Simulation summary

| formula | space group | system | measured | theory | result |
|---|---|---|---|---|---|
| AuCaBi | F-43m | - | - | HSE | density of electronic states g(E) within roughly 0.4 eV on either side of the Fermi level 0.080 states/eV per atom |
| HfScTi2P2 (hafnium scandium titanium phosphide) | P4mm | - | - | GGA-PBEsol | density of electronic states g(E) within roughly 0.4 eV on either side of the Fermi level 0.587 states/eV per atom; maximum zone-centre phonon frequency ω_max of the modelled cell 387.1 cm⁻¹; energy of mixing ΔE_mix (reference states: ScTiP and HfTiP, both in space group P4/nmm) -4.977 meV atom⁻¹ |
| MnGa4 | Im-3m | +2% biaxial strain in the (111) plane, other dimensions held | MnGa4 (Im-3m): ordered moment 0.8 μB (for Mn, at 1.5 K, by neutron powder diffraction, on a polycrystal) | rVV10 | density of electronic states g(E) within roughly 0.4 eV on either side of the Fermi level 0.419 states/eV per atom; highest spin magnetic moment among all atomic sites 1.200 μB |
| HfMoGe (hafnium molybdenum germanide) | Pnma | (010) plane strained biaxially by +1% | - | GGA-PBEsol | density of electronic states g(E) within roughly 0.4 eV on either side of the Fermi level 0.474 states/eV per atom; strain energy per atom 2.764 meV atom⁻¹; mean biaxial stress (tension positive) 2.662 GPa |
| Mn3Pb | P4mm | on the lattice of Mn3Sn | - | HSE | density of electronic states g(E) within roughly 0.4 eV on either side of the Fermi level 0.391 states/eV per atom; highest spin magnetic moment among all atomic sites 4.419 μB |
| FePd4Au intermetallic | Pmmm | - | - | v2-sregTM | density of electronic states g(E) within roughly 0.4 eV on either side of the Fermi level 0.872 states/eV per atom; spin polarisation in the vicinity of the Fermi level -31.65 %; highest spin magnetic moment among all atomic sites 3.275 μB |
| Y4HfZrN6 | C2/m | - | - | HSE | density of electronic states g(E) within roughly 0.4 eV on either side of the Fermi level 0.161 states/eV per atom; G_Hill 153.6 GPa; modulus of elasticity (Hill average) 368.5 GPa; maximum zone-centre phonon frequency ω_max of the modelled cell 583.1 cm⁻¹; energy of mixing ΔE_mix (reference states: Y2HfN3 and Y2ZrN3, both in space group Immm) -0.607 meV atom⁻¹; Hill-averaged Poisson ratio 0.200 |
| ordered Ti3Al0.5Ga0.5C | Fm-3m | - | - | GGA-PBEsol | density of electronic states g(E) within roughly 0.4 eV on either side of the Fermi level 0.650 states/eV per atom; G_Hill 108.0 GPa; modulus of elasticity (Hill average) 265.9 GPa; maximum zone-centre phonon frequency ω_max of the modelled cell 716.4 cm⁻¹; energy of mixing ΔE_mix (reference states: Ti3AlC and Ti3GaC, both in space group Pm-3m) 0.702 meV atom⁻¹; Hill-averaged Poisson ratio 0.231 |